First-principles data

According to r2SCAN, Cr₆Ga₂GeCN₂ (space group Cmcm, orthorhombic) has an atomic volume of 11.6 Å3/atom.

According to r2SCAN+U, CoIBr (space group I212121) has a magnetization M of 0.00 μB/atom.

At the r2SCAN level, WBe2C2 (space group P63/mmc) shows a density ρ of 9.24 g/cm3, an energy above the convex hull of competing phases of 12 meV atom⁻¹, a cohesive energy Ec of 6.39 eV/atom and a total DOS at the Fermi energy of 0.06 per eV per atom.

According to r2SCAN+rVV10, AgMoPO₄F₂ (space group P1̄, triclinic) has an atomic volume of 13.1 Å3/atom.

At the r2SCAN level, intermetallic HfFe₄Al₈ (space group I4/mmm, tetragonal) shows a formation energy from the elements of -0.35 eV/atom.

Experiment gives SiO2 (P3221) a volume of 12.55 Å³/atom (diffraction). At the r2SCAN+rVV10 level, SiO2 (space group Cmc21) shows an atomic volume of 16.0 Å3/atom.

At the r2SCAN level, lithium manganese silicide (LiMnSi) (space group P4/nmm, tetragonal) (remark: the magnetic order is undecided) shows a maximum local moment m_max of 2.51 Bohr magnetons, a volume magnetization μ0M of 0.00 T, an absolute DOS spin polarization at EF of 0.00 % and a ferromagnetic stabilization energy relative to the lowest competing magnetic order of -3 meV per magnetic atom.

Experiment gives La2NiMnO6 (cation-ordered double perovskite, P21/c) a saturation moment per atom of 0.45 μB (powder, 5 K, magnetometry). At the r2SCAN+U level, La2NiMnO6 (space group P321) shows a magnetization M of 0.00 μB/atom.

According to r2SCAN+rVV10, Y₂RuO₅(O₂) (space group P1̄, triclinic) has a density ρ of 5.26 g/cm3, an energy above the convex hull of competing phases of 41 meV atom⁻¹ and a cohesive energy Ec of 5.91 eV/atom.

At the r2SCAN level, hafnium oxide (Hf₃O) (space group R3̄c, rhombohedral) shows a density ρ of 13.36 g/cm3, an energy above the convex hull of competing phases of 6 meV atom⁻¹, a cohesive energy Ec of 6.94 eV/atom and a total DOS at the Fermi energy of 0.25 per eV per atom.

In the lab, NbO2 (tetragonal, I41/a) shows a density of 5.9 g/cm³ (theoretical density). At the r2SCANh level, NbO2 (space group C2/m) shows a density ρ of 4.63 g/cm3 and an energy above the convex hull of competing phases of 122 meV atom⁻¹.

At the r2SCAN+rVV10 level, Ga5As4P (space group I-4) shows an atomic volume of 22.0 Å3/atom.

According to r2SCAN, a (101̄4) slab of yttrium nickel arsenide (Y₂NiAs₂) (space group P6₃/mmc, hexagonal) (no spin) has a surface formation energy of 1.19 J/m².

At the r2SCAN+rVV10 level, thallium barium fluoride (TlBaF₅) (space group Pnma, orthorhombic) shows an atomic volume of 14.5 Å3/atom.

According to r2SCAN, hafnium titanium nitride (HfTi₅N₄) (space group C2/m, monoclinic) has a density ρ of 6.68 g/cm3, an energy above the convex hull of competing phases of 78 meV atom⁻¹, a cohesive energy Ec of 6.49 eV/atom and a total DOS at the Fermi energy of 0.51 per eV per atom.

As measured, Bi2S3 (orthorhombic, Pnma) has a band gap of 1.25 eV. At the G0W0 with spin-orbit coupling level, Bi2S3 (space group R-3m) shows a theoretical energy band gap of 0.66 eV.